cubic FeNi (Pm$\bar{3}$m), at 7.5 GPa
functional: LDA
net moment: 1.64 μB per atom
measured: Fe0.5Ni0.5 (alloy, Fm-3m) at ambient pressure: saturation moment per atom 1.65 μB (magnetisation)

Ti3HfCP3 (R3m)
functional: GGA-PBEsol
theoretical band gap: 0.00 eV

ZrBr$_2$ (zirconium dibromide), 2D form
functional: r²SCAN
theoretical band gap: 0.72 eV

hexagonal BiCd$_2$ (P6/mmm)
functional: r²SCAN
volume: 26.4 Å³ per atom

triclinic CrO$_6$Sr$_2$Te (P$\bar{1}$)
functional: PBE+U
lattice constant a: 5.602 Å
lattice constant b: 5.602 Å
lattice constant c: 5.805 Å

orthorhombic ordered GaP$_{0.5}$As$_{0.5}$ (Pmn2$_1$), +1% biaxial strain in the (001) plane
functional: GGA-PBEsol
lowest optical phonon at the zone centre (negative if imaginary): 72.71 cm⁻¹

rhombohedral BrClCuNa (R3m)
functional: GGA-PBE
remark: doubtful
hole mass (harmonic mean over directions): 1.281 m_e

Zn3SSeTe (P3m1), +1.5% biaxial strain in the (0001) plane
functional: GGA-PBE
volume: 24.8 Å³ per atom

LaY3O6 (R3), +2.4% biaxial strain in the (0001) plane, other dimensions held
functional: GGA-PBEsol
mean electron mass: 0.52 electron masses

monoclinic Ge$_2$SSnTe$_2$ (Cm), +2% uniaxial strain along [010], other dimensions held
functional: GGA-PBE
mean distance to the nearest neighbour: 2.727 Å
shortest distance from Sn to its first shell of neighbours: 2.777 Å
longest distance from Sn to its first shell of neighbours: 3.397 Å

Mg3Zn4O7 (R3m), R3m order with 43% unlike pairs
functional: MACE-MPA-0 (machine-learned potential)
energy of formation: -2.08 eV per atom

trigonal TiS$_2$ (titanium disulfide) (P$\bar{3}$m1), -1.5% biaxial strain in the (0001) plane
functional: GFN1-xTB (tight binding)
remark: doubtful: it relaxed to a cell whose proportions differ from the given one's by over 8%; without LO-TO splitting
top optical phonon: 317 cm⁻¹

InGa2B2As5 (I-4m2)
functional: PET-MAD-S 1.6 (machine-learned potential)
energy of formation: -0.08 eV per atom

tetragonal Ge$_3$Nb$_5$ (I4/mcm), -3% biaxial strain in the (110) plane
functional: CHGNet 0.3.0 (machine-learned potential)
energy relative to the unstrained cell: 14.44 meV/atom
mean in-plane stress, positive in tension: -4.822 GPa

γ-germanium nitride, +0.75% biaxial strain in the (001) plane
functional: r2SCAN0
theoretical smallest direct gap: 4.324 eV

trigonal Ga$_2$InP$_3$ (P3m1), +1.5% biaxial strain in the (0001) plane, other dimensions held
functional: GGA-PBEsol
remark: without LO-TO splitting
top optical phonon: 358 cm⁻¹

tetragonal Mo$_2$W$_5$ (I4/mmm), +1.2% biaxial strain in the (001) plane
functional: GGA-PBEsol
volume: 15.9 Å³ per atom

trigonal ordered HgS$_{0.625}$Se$_{0.375}$ (P3m1), -0.8% uniaxial strain along [0001]
functional: GGA-PBEsol
lattice constant a: 4.239 Å
lattice constant c: 27.47 Å
density: 7.774 g/cm³
mean distance to the nearest neighbour: 2.567 Å
shortest distance from Hg to its first shell of neighbours: 2.538 Å
longest distance from Hg to its first shell of neighbours: 2.660 Å

Se$_6$SnTiZr, 2D form
functional: LDA
remark: doubtful
electron affinity: 5.49 eV

tetragonal Au$_2$Ga (I4/mmm)
functional: LAK
volume: 18.5 Å³ per atom
measured: Au2Ga (Cmc21): volume 16.81 Å³/atom (diffraction)

rhombohedral As$_2$In$_5$P$_2$Sb (R3m)
functional: LDA
energy of formation: -0.16 eV per atom

orthorhombic AlB$_2$GaN$_4$ (Amm2), -1% uniaxial strain along [100]
functional: GGA-PBEsol
remark: without LO-TO splitting
top optical phonon: 947 cm⁻¹

tetragonal O$_6$SnSr$_2$Zr (P4/mmm)
functional: GGA-PBE
lattice constant a: 4.152 Å
lattice constant c: 8.235 Å
density: 5.629 g/cm³
mean distance to the nearest neighbour: 2.229 Å

tetragonal ordered W$_{0.5}$Mo$_{0.5}$O$_3$ (P4cc)
functional: CHGNet 0.3.0 (machine-learned potential)
remark: doubtful; without LO-TO splitting
top optical phonon: 1001 cm⁻¹

cubic Laves phase Fe$_2$Y, -1.5% biaxial strain in the (111) plane
functional: GGA-PBE
lattice constant a: 7.232 Å
density: 7.048 g/cm³
mean distance to the nearest neighbour: 2.688 Å
shortest distance from Y to its first shell of neighbours: 2.975 Å
longest distance from Y to its first shell of neighbours: 3.167 Å
strain normal to the (111) plane: 1.267 %
measured: unstrained Fe2Y (C15 cubic Laves phase, Fd-3m): a = 7.357 Å (300 K, powder XRD)

3R-copper indium oxide
functional: SevenNet-0 (machine-learned potential)
lowest optical phonon at the zone centre (negative if imaginary): 109.8 cm⁻¹

PdPtSi2 (P21/m)
functional: GGA-PBE
mean distance from the Pt site to its 6 nearest neighbours: 2.525 Å

rhombohedral ScAlO$_3$ (scandium aluminate) (R32), +1% biaxial strain in the (0001) plane
functional: rigid-ion Morse (force field)
energy relative to the unstrained cell: 2.742 meV/atom
mean in-plane stress, positive in tension: 4.308 GPa

rhombohedral CaNi$_4$O$_8$ (R$\bar{3}$m)
functional: GGA-PBEsol
net moment: 0.14 μB per atom

MgCuO₂ (#8)
functional: GGA-PBE
energy of formation: -1.46 eV per atom

trigonal Bi$_2$CaMg$_2$ (P$\bar{3}$m1), -1.5% uniaxial strain along [11-20]
functional: B3LYP
theoretical band gap: 1.73 eV

cubic P$_2$Sn$_3$ (Pn$\bar{3}$m)
functional: MACE-MPA-0 (machine-learned potential)
volume: 28.3 Å³ per atom